Simulation summary

Experiment gives CoFe0.5Al0.5 (Pm-3m) an ordered moment of 2.68 μB (film, 10 nm, for Fe, 300 K, XMCD sum rules). At the DFT (PBEsol) level, L21 Co2FeAl shows a DOS near EF (about ±0.4 eV) of 0.465 states/eV per atom, a near-EF spin polarization of -8.87 % and a largest single-site spin moment (m_max) of 2.694 Bohr magnetons.

At the SG4 level, neutral Va(Mo) in trigonal TiMoAlN (P-3m1, no. 164) (supercell size: 32 atoms) shows a DOS near EF (about ±0.4 eV) of 0.443 states/eV per atom.

According to rSCAN, neutral Li(i) in B1 CdO (supercell size: 32 atoms) has a DOS near EF (about ±0.4 eV) of 0.035 states/eV per atom.

At the r2SCAN meta-GGA level, MgY2ScC (P4/mmm) shows a DOS near EF (about ±0.4 eV) of 0.837 states/eV per atom.